First-principles data

tetragonal LaZn₄ (I4/mmm) by DFT-PBEsol => cell volume per atom 18.4 A^3/atom [measured: LaZn4 (Cmcm): volume 20.01 Å³/atom (296 K, diffraction)]
PtGaSi (F-43m) by DFT (r2SCAN) (remark: doubtful: two programs disagree under PBEsol) => electron-phonon interaction constant lambda 0.796
orthorhombic ordered LaRu₂Si₀.₅Ge₁.₅N (Amm2) by DFT (r2SCAN) => DOS within ~0.4 eV of E_F 0.436 states/eV per atom, highest phonon frequency at q = 0 for the cell used in the calculation 874.4 1/cm
trigonal AlLiRb₂F₆ (P3̄m1) by DFT (LDA) => relative permittivity ε_r (electronic contribution, averaged over directions) 2.025, directionally averaged long-wavelength refractive index 1.423, n_e − n_o -0.006
CsKH2S2 (Pm), +2% biaxial strain in the (100) plane by DFT-PBEsol => ε_s 9.6
tetragonal ZrLaAs (P4/nmm) by DFT-PBEsol => theoretical band gap E_g 0.00 eV
tetragonal Al₄V₂Y (I4/mmm) by MACE-MPA-0 (machine-learned potential) => elastic constant C44 66.34 GPa, ν_VRH 0.227, longitudinal wave velocity of the polycrystalline aggregate 6.860 km/s, speed of sound (shear waves, polycrystal) 4.076 km/s, Debye characteristic temperature from elastic data 522.1 K
monoclinic SbTe₅ (P2/m) by r2SCAN+SOC => cell volume per atom 33.5 A^3/atom
tetragonal Ir₄NiCo (P4/mmm) by r2SCAN+rVV10 => DOS within ~0.2 eV of E_F 1.077 states/eV per atom, spin polarisation near the Fermi level -2.15 %, highest spin magnetic moment among all atomic sites 1.819 μ_B
Y2ZnC (P63/mmc) by DFT-PBEsol => elastic constant C33 71.98 GPa, elastic constant C44 7.58 GPa, ν_VRH 0.390, longitudinal wave velocity of the polycrystalline aggregate 4.158 km/s, speed of sound (shear waves, polycrystal) 1.767 km/s, Debye characteristic temperature from elastic data 218.3 K
D1a Ni₄Mo, biaxially strained by +1.5% in the (001) plane by DFT-PBEsol => cell volume per atom 11.3 A^3/atom [measured: unstrained Ni4Mo (I4/m): volume 11.66 Å³/atom (diffraction)]
trigonal Ga₃CdSc₂ (P3m1) by DFT (r2SCAN) => ρ × λ parallel to the c axis 56.00 10⁻¹⁶ Ω m²
tetragonal SrLiP (P4/nmm) by PET-MAD-S 1.6 (machine-learned potential) (remark: without LO-TO splitting) => ω_max(Γ) 395 1/cm
trigonal ordered Ge₀.₇₅Si₀.₂₅ (P3m1), biaxially strained by -2% in the (0001) plane by DFT-PBEsol => cell volume per atom 21.2 A^3/atom
W2CoIrNi2Si6 (Fmm2) by DFT-PBEsol => enthalpy of formation -0.27 eV/atom
CaZrN2 (R-3m), at 8 GPa by DFT (r2SCAN) => cell volume per atom 12.8 A^3/atom